cubic double perovskite Sr2GaTaO6, (110) plane strained biaxially by +1% / PBE / computed direct gap Eg,dir 3.967 eV
wurtzite InP / r²SCAN / bulk modulus B 68 GPa; vs experimental value: InP (F-43m): bulk modulus 71 GPa (from measured elastic constants)
monoclinic Si3Ge3N8 in Pm, no. 6, (001) plane strained biaxially by -2.4% / PBE / electron effective mass 0.39 m_0
tetragonal Pb2InTaO6 in P4/mmm, no. 123 / PBE (remark: without LO-TO splitting) / top zone-centre optical mode 733 cm^-1
orthorhombic Rb2NiTe2 in Immm, no. 71 / PBE / computed Eg 0.38 eV
YScGa2N4 in R-3m / PET-MAD-S 1.6 (machine-learned potential) (remark: without LO-TO splitting) / top zone-centre optical mode 674 cm^-1
tetragonal Li6NBr3 in I4/m, no. 87, under uniaxial strain of -4.5% in the [100] direction / PBE (remark: doubtful) / harmonic average of the effective mass of holes over crystal directions 2.302 m_0
rhombohedral CrMoCN in R3m, no. 160 / PBE / N(E) within ~0.2 eV of EF 0.392 states/eV per atom / ⟨vF⟩ 3.457 10⁵ m/s / spin polarisation near the Fermi level -13.19 %
orthorhombic GeSi3O8 in Cmmm, no. 65, +1.6% (001) biaxial strain, out-of-plane dimension fixed / PBEsol / mean distance to the closest neighbouring atom 1.786 Å / shortest center-to-vertex distance in the Si coordination polyhedron 1.768 Å / longest Si–neighbour distance in the first coordination sphere 1.890 Å
C14 Laves phase NbFe2 / TPSS / computed Eg 0.00 eV
rhombohedral InGaSe2 in R3m, no. 160 / r2SCAN+D3(BJ) / computed Eg 0.91 eV
monoclinic Cd3ZnSe4 in P21, no. 4, under uniaxial strain of +1% in the [001] direction / PBE / harmonic average of the effective mass of holes over crystal directions 0.218 m_0 / strain energy Es 0.362 meV/atom / uniaxial stress σ (positive in tension) 0.421 GPa
SnMoSSe3 in P3m1 / PBE / computed Eg 0.00 eV
SnSiS2Se2, ultrathin sheet, biaxial in-plane strain ε = +2.4% / PBEsol+D3(BJ) (remark: doubtful) / conduction band minimum below the vacuum level 5.58 eV
rhombohedral Mg3ZnSi2O8 in R-3m, no. 166 / SevenNet-0 (machine-learned potential) / ΔEf -2.58 eV per atom
rhombohedral CdCu3SnSiO8 in R3m, no. 160 / r2SCAN+D3(BJ)-ATM / net spin moment 0.21 μB/atom
wurtzite CdSe in P63mc, no. 186 / PBEsol+D3(BJ) / elastic constant C33 95.53 GPa / elastic constant C44 11.92 GPa / Poisson's ratio (Hill) 0.401 / longitudinal wave velocity of the polycrystalline aggregate 3.715 km/s / aggregate shear-wave velocity VS 1.509 km/s / Debye temperature derived from elastic moduli 169.4 K; vs experimental value: C33 83.55 GPa (hexagonal, single crystal, 298 K), C44 13.17 GPa (single crystal, 298 K), Poisson's ratio 0.37, longitudinal speed of sound 3.86 km/s (single crystal, 300 K, piezoelectrically active mode), transverse speed of sound 1540 m/s (hexagonal, class 6mm, piezoelectrically stiffened shear mode v4D), Debye temperature 181 K
trigonal CsScMo2O8 in P-3m1, no. 164, under uniaxial strain of -1% in the [1-100] direction / PBE / computed direct gap Eg,dir 3.625 eV
hexagonal Rb3MgMn2F9 in P63/mmc, no. 194 / PBE+U / ΔEf -3.19 eV per atom
Ta5WC6 in Cmmm, -1.5% uniaxial strain along [001], other dimensions held / PBE / N(E) within ~0.4 eV of EF 0.342 states/eV per atom / uniaxial stress σ (positive in tension) -13.00 GPa
hexagonal TiP in P63/mmc, no. 194 / PBEsol (remark: doubtful: the average over energy may be far from the value at the Fermi level itself, and can even change the other way) / N(E) within ~0.2 eV of EF 0.353 states/eV per atom
BVO4 in I-4 / PBEsol / cell parameter a 4.991 Å / lattice parameter c 7.264 Å / mass density 2.308 g/cm3 / mean distance to the closest neighbouring atom 1.501 Å / shortest center-to-vertex distance in the O coordination polyhedron 1.460 Å / longest O–neighbour distance in the first coordination sphere 1.460 Å
orthorhombic AlTaO4 in Cmmm, no. 65 / HSE06@PBE / computed Eg 3.78 eV
MgZnW2O8 in P2 / PBE / shortest center-to-vertex distance in the Zn coordination polyhedron 2.046 Å / longest Zn–neighbour distance in the first coordination sphere 2.258 Å